We ran DFT-r2SCAN on Se substituting for S (site 3 of 3) in Hg$_2$AgBS$_4$ (Pmn2$_1$) (1-in-16 replacement) and found that its cell length a is 7.825 Å, its cell parameter along the b axis is 6.642 Å, its length of lattice vector c is 6.469 Å, its average distance from the dopant atom to the nearest neighboring atom is 2.103 Å and its change in average atomic volume is 0.916 %.

When Ca substituting for Ba (10-fold site) in CdBa$_2$S$_3$ (Pnma) (1-in-16 replacement) is calculated with DFT-r2SCAN, the cell length a is 8.970 Å, the cell parameter along the b axis is 4.361 Å, the length of lattice vector c is 17.23 Å, the mean distance between the dopant and its 10 nearest neighbours is 3.386 Å and the change in average atomic volume is -1.151 %.

We ran DFT-r2SCAN on Zn substituting for Mo in A15 Mo$_3$Si (1-in-24 replacement) and found that its cell length a is 4.884 Å, its mean distance between the dopant and its 14 nearest neighbours is 2.832 Å and its change in average atomic volume is -0.063 %.

When Cl substituting for O (3-fold site) in V$_3$BaO$_8$ (R-3) (1-in-24 replacement) is calculated with DFT-PBEsol, the cell length a is 5.051 Å, the length of lattice vector c is 22.39 Å, the mean distance between the dopant and its 2 nearest neighbours is 2.407 Å and the change in average atomic volume is 6.019 %.

When Ir$_2$HfMg (P4/mmm) is calculated with DFT-r2SCAN, the cell length a is 3.216 Å and the length of lattice vector c is 6.224 Å.

When Ti$_4$C$_3$N (Pm-3m) is calculated with DFT-r2SCAN, the cell length a is 4.307 Å.

We ran DFT-r2SCAN on Zn substituting for In in InAgFr$_2$Cl$_6$ (Fm-3m) (1-in-4 replacement) and found that its cell length a is 10.49 Å, its mean distance between the dopant and its 6 nearest neighbours is 2.523 Å and its change in average atomic volume is -2.428 %.

We ran DFT-r2SCAN on W substituting for Mg in ilmenite-type MgGeO$_3$ (R-3) (1-in-8 replacement) and found that its cell length a is 4.993 Å, its length of lattice vector c is 13.85 Å, its mean distance between the dopant and its 6 nearest neighbours is 2.123 Å and its change in average atomic volume is 2.922 %.

When MnSb$_4$Se$_7$ (C2/m) is calculated with DFT-r2SCAN (remark: not the ground state), the cell length a is 13.38 Å, the cell parameter along the b axis is 4.031 Å and the length of lattice vector c is 12.73 Å.

We ran DFT-r2SCAN on Ga$_4$As$_3$Bi (P-43m) and found that its cell length a is 5.840 Å.

We ran DFT-HSE06 on Zn$_6$S$_5$Te (C2) and found that its cell length a is 12.39 Å, its cell parameter along the b axis is 5.542 Å, its length of lattice vector c is 7.846 Å, its calculated density is 4.419 g/cm^3, its average nearest-neighbor distance ⟨d$_{NN}$⟩ is 2.374 Å and its conventional unit-cell parameter β is 108.4 degrees.

When ordered PtSe$_{1.2}$Te$_{0.8}$ (P3m1) is calculated with r2SCAN+D3(BJ), the cell length a is 3.872 Å and the length of lattice vector c is 25.62 Å.

When CuFe$_2$Zr$_3$ (P4/mmm) is calculated with DFT-r2SCAN, the cell length a is 3.154 Å, the length of lattice vector c is 9.799 Å, the calculated density is 7.648 g/cm^3, the average nearest-neighbor distance ⟨d$_{NN}$⟩ is 2.751 Å and the shortest interatomic distance d$_{min}$ is 2.737 Å.

When Ra substituting for Fr in FrScSe2 (P63/mmc) (1 in 8) is calculated with DFT-r2SCAN, the cell length a is 4.073 Å, the length of lattice vector c is 16.53 Å, the mean distance between the dopant and its 6 nearest neighbours is 3.450 Å and the change in average atomic volume is -1.298 %.

When AlNb$_2$TiC$_3$ (R3m) is calculated with DFT-r2SCAN, the cell length a is 3.132 Å and the length of lattice vector c is 29.40 Å.

When Cd$_2$SrK$_2$O$_4$ (C2/m) is calculated with DFT-HSE06, the cell length a is 12.64 Å, the cell parameter along the b axis is 3.740 Å and the length of lattice vector c is 9.057 Å.

We ran DFT-r2SCAN on Cu$_6$Ni$_6$La (C2/m) and found that its cell length a is 9.578 Å, its cell parameter along the b axis is 8.341 Å and its length of lattice vector c is 4.721 Å.

When Cl substituting for O (site 3 of 3) in LaLuSc2O6 (Imm2) (1 in 18) is calculated with DFT-r2SCAN, the cell length a is 5.733 Å, the cell parameter along the b axis is 8.293 Å, the length of lattice vector c is 5.609 Å, the mean distance between the dopant and its 3 nearest neighbours is 2.519 Å and the change in average atomic volume is 4.348 %.

We ran DFT-PBEsol on ScFe4P2 (P42/mnm) and found that its cell length a is 6.795 Å, its length of lattice vector c is 3.518 Å, its calculated density is 6.752 g/cm^3, its average nearest-neighbor distance ⟨d$_{NN}$⟩ is 2.275 Å and its shortest interatomic distance d$_{min}$ is 2.207 Å. In experiments on it, a = 6.962, c = 3.622 Å (Fe4ZrSi2 type).

When H substituting for O (site 2 of 3) in double perovskite Ca$_3$TeO$_6$ (1-in-24 replacement) is calculated with DFT-HSE06, the cell length a is 5.592 Å, the cell parameter along the b axis is 5.834 Å, the length of lattice vector c is 9.763 Å and the change in average atomic volume is 1.156 %.

When O substituting for S (site 2 of 3) in Hf$_3$Sr$_2$S$_8$ (C2/m) (1-in-16 replacement) is calculated with DFT-HSE06, the cell length a is 14.14 Å, the cell parameter along the b axis is 7.453 Å, the length of lattice vector c is 6.476 Å, the mean distance between the dopant and its 2 nearest neighbours is 1.997 Å and the change in average atomic volume is -2.249 %.

We ran DFT-r2SCAN on S substituting for Se in Bi$_2$Ni$_3$Se$_2$ (I2$_1$3) (1-in-8 replacement) and found that its cell length a is 8.139 Å, its mean distance between the dopant and its 3 nearest neighbours is 2.148 Å and its change in average atomic volume is -0.684 %.

We ran DFT-r2SCAN on Zn substituting for Al in Al$_{12}$W (Im-3) (1-in-24 replacement) and found that its cell length a is 7.533 Å, its mean distance between the dopant and its 11 nearest neighbours is 2.804 Å and its change in average atomic volume is -0.217 %.

We ran DFT-r2SCAN on As substituting for Te (site 3 of 3) in SnHfS$_2$Te$_2$ (Cm) (1-in-12 replacement) and found that its cell length a is 13.85 Å, its cell parameter along the b axis is 7.455 Å, its length of lattice vector c is 8.013 Å, its mean distance between the dopant and its 3 nearest neighbours is 2.718 Å and its change in average atomic volume is -0.085 %.

We ran DFT-r2SCAN on Ru substituting for Pd (site 2 of 2) in D022 Pd$_3$Nb (I4/mmm) (1-in-27 replacement) and found that its cell length a is 3.919 Å, its length of lattice vector c is 7.950 Å, its mean distance between the dopant and its 12 nearest neighbours is 2.765 Å and its change in average atomic volume is -0.042 %.

We ran DFT-r2SCAN on Br substituting for S in AlGaCu$_2$S$_4$ (I-42m) (1-in-16 replacement) and found that its cell length a is 5.330 Å, its length of lattice vector c is 10.70 Å, its mean distance between the dopant and its 4 nearest neighbours is 2.689 Å and its change in average atomic volume is 3.081 %.

When Heusler InPd$_2$Dy is calculated with DFT-PBEsol, the cell length a is 6.693 Å, the calculated density is 10.86 g/cm^3, the average nearest-neighbor distance ⟨d$_{NN}$⟩ is 2.898 Å and the shortest interatomic distance d$_{min}$ is 2.898 Å. Experiment gives it a = 6.72 Å (diffraction).

We ran HSE06+D3 on BiSb$_2$GaTe$_6$ (Cm) and found that its cell length a is 21.21 Å, its cell parameter along the b axis is 4.279 Å, its length of lattice vector c is 7.228 Å, its calculated density is 6.532 g/cm^3, its average nearest-neighbor distance ⟨d$_{NN}$⟩ is 2.820 Å and its conventional unit-cell parameter β is 93.26 degrees.

We ran DFT-r2SCAN on Fe6GaGe (P4/mmm) and found that its cell length a is 3.648 Å and its length of lattice vector c is 7.293 Å.

We ran DFT-r2SCAN on Li substituting for Ag in L12 InAg$_3$ (1-in-24 replacement) and found that its cell length a is 4.180 Å, its mean distance between the dopant and its 12 nearest neighbours is 2.936 Å and its change in average atomic volume is -0.346 %.

We ran r2SCAN+rVV10 on AsNbO4 (P-1) and found that its cell length a is 5.117 Å, its cell parameter along the b axis is 5.119 Å and its length of lattice vector c is 6.743 Å.

We ran DFT-r2SCAN on P substituting for B in La2Pd6B (R-3m) (1 in 4) and found that its cell length a is 5.959 Å, its length of lattice vector c is 15.60 Å, its mean distance between the dopant and its 6 nearest neighbours is 2.437 Å and its change in average atomic volume is 1.650 %.